MS0 gives TaNi₅Al₄ (P4/mmm, no. 123) a computed Eg of 0.00 eV. DFT-r2SCAN gives Ti₆Ga₂N (P3̄m1, no. 164) a computed Eg of 0.00 eV. In experiments on unstrained LaNbO4 (monoclinic fergusonite, C2/c), the band gap is 4.35 eV (powder, UV-vis diffuse reflectance). DFT (LDA) predicts that fergusonite lanthanum orthoniobate (C2/c, no. 15) (-1.2% biaxial strain in the (001) plane) has a computed Eg of 3.67 eV. When unstrained Zn2TiO4 (cubic inverse spinel, Fd-3m) is measured, the optical gap is 3.44 eV (direct Tauc plot, phase assigned within multiphase powder, diffuse reflectance Tauc plot). PBEsol+DMFT gives Zn2TiO4 (Pbam) (on the lattice of Zn2HfO4) a computed Eg of 3.10 eV. DFT-PBEsol predicts that fluorite-type PtIn₂ (+2.4% biaxial strain in the (111) plane, other dimensions held) has a computed Eg of 0.00 eV. In experiments on Si0.5Ge0.5 (alloy, amorphous), the optical gap is 1.43 eV (film, hydrogenated a-Si,Ge:H, about 50 at.% Ge, magnetron sputtered, Tauc plot). DFT-HSE06 gives SiGe (Pmm2) a computed Eg of 1.09 eV. DFT-HSE06 gives TaNb2Au6 (R-3m) (at 6 GPa) a computed Eg of 0.00 eV. DD-RSH-CAM gives Al3P2As (I-4m2) a computed Eg of 2.26 eV. DFT (LDA) gives Ti3Ir2Pt (P4/mmm) (+2.4% biaxial strain in the (001) plane) a computed Eg of 0.00 eV. HSE12 gives GeSi3 (P2/m) a computed Eg of 1.25 eV. WC gives BaRh₂GeP (I4mm, no. 107) a computed Eg of 0.00 eV. RS-DDH gives YAlCO (R3̄m, no. 166) a computed Eg of 1.32 eV. HSE12 gives Mg3Cd2O5 (I4/mmm) a computed Eg of 2.66 eV. DFT-HSE06 gives Sc₃Pd₂Au (P4/mmm, no. 123) a computed Eg of 0.00 eV. N12-SX predicts that AlBP2 (R3m) (at 3 GPa) has a computed Eg of 1.27 eV. LDA (VWN) predicts that Rb2Ca2SbBi (P4mm) (-1.5% uniaxial strain along [100]) has a computed Eg of 1.05 eV. DFT-HSE06 predicts that Rb₂PdCuCl₆ (Fm3̄m, no. 225) has a computed Eg of 0.00 eV. DFT-HSE06 predicts that Zr₂TiRh (P4/mmm, no. 123) has a computed Eg of 0.00 eV. r²SCAN+D3(BJ) predicts that SiBr4 (I-42m) has a computed Eg of 4.66 eV. DFT-r2SCAN gives Pt3Au2 (P-3m1) (+3% biaxial strain in the (11-20) plane) a computed Eg of 0.00 eV. DFT-PBEsol gives HfTa₃Ga₄Sb₄ (I4mm, no. 107) a computed Eg of 0.00 eV. DFT-HSE06 predicts that Pb2O3 (P21/c) (+3% uniaxial strain along [100], other dimensions held) has a computed Eg of 1.93 eV. TASK predicts that LiZrRuBi (F4̄3m, no. 216) (on the lattice of LiZrRuSb) has a computed Eg of 1.41 eV. r²SCAN+rVV10+SOC predicts that CaPb4Se3S2 (Cm) has a computed Eg of 0.75 eV.